PET-MAD-S 1.6 (machine-learned potential) gives spinel tricobalt tetrasulfide (+1% biaxial strain parallel to (001)) a volume of 14.3 Å³ per atom. In experiments on unstrained Co3S4 (Fd-3m), the volume is 14.91 Å³/atom (diffraction).
DFT-LDA predicts that InGaN2 [#115] (+3% [001] uniaxial strain) has a volume of 13.2 Å³ per atom.
rVV10 predicts that Sn2SSe [#38] (at 1 GPa) has a volume of 26.1 Å³ per atom.
GGA-PBE predicts that HfTaFe4 [#186] (-1.5% biaxial strain parallel to (0001)) has a volume of 13.3 Å³ per atom.
MACE-MPA-0 (machine-learned potential) predicts that Sc5InN6 [#10] (+0.8% biaxial strain parallel to (001)) has a volume of 11.8 Å³ per atom.
GGA-PBE gives Ba2ZrTe4 [#139] a volume of 39.5 Å³ per atom.
GGA-PBE gives PtNiSi [#216] (at 15 GPa) a volume of 13.7 Å³ per atom.
DFT-LDA predicts that Cs2Pb2ClBr5 [#42] (-1.6% biaxial strain parallel to (010)) has a volume of 35.1 Å³ per atom.
PET-OMat-S (machine-learned potential) predicts that Li2PbSrH6 [P4/mmm] has a volume of 10.9 Å³ per atom.
TPSS gives WMoO6 [#85] a volume of 14.1 Å³ per atom.
GGA-PBE gives Cs2Au2I3Cl3 [#42] a volume of 40.0 Å³ per atom.
PBE+D3 gives MgHgZnTe3 [P3m1] (-4.5% biaxial strain in the (0001) plane) a volume of 31.1 Å³ per atom.
MEAM (force field) predicts that MnNi [#187] (remark: not the ground state) has a volume of 11.7 Å³ per atom. In the lab, MnNi (P4/mmm) shows a volume of 11.89 Å³/atom (diffraction).
GGA-PBEsol gives In2PAs [Pm] (+0.5% biaxial strain in the (001) plane) a volume of 27.0 Å³ per atom.
PET-OMAD-S (machine-learned potential) gives Ag5AsBr2 [R-3m] (at 0.5 GPa) a volume of 21.8 Å³ per atom.
PET-OMat-S (machine-learned potential) gives TmZrSb [#139] (+3.6% [110] uniaxial strain) a volume of 25.3 Å³ per atom.
EAM (force field) gives ZrMo2 Laves phase (-1.6% [110] uniaxial strain) a volume of 18.0 Å³ per atom. When unstrained ZrMo2 (Fd-3m) is measured, the volume is 17.92 Å³/atom (diffraction).
PET-OMAD-S+D3(BJ) (machine-learned potential) gives InGa3O6 [#8] a volume of 11.3 Å³ per atom.
SevenNet-0 (machine-learned potential) gives Al6P5As [#146] a volume of 21.3 Å³ per atom.
GGA-PBEsol predicts that BaPb3 [#221] has a volume of 31.7 Å³ per atom.
r²SCAN gives GaAlN2 [#156] (+1% [0001] uniaxial strain) a volume of 11.0 Å³ per atom.
PET-OMat-S (machine-learned potential) gives PtCu3Al8 [#21] (+1.5% biaxial strain parallel to (001)) a volume of 15.5 Å³ per atom.
SevenNet-l3i5 (machine-learned potential) gives ZrPbS [P4/nmm] (at 1 GPa) a volume of 20.9 Å³ per atom.
GGA-PBE gives Rb2ZrWCl6 [#164] a volume of 27.5 Å³ per atom.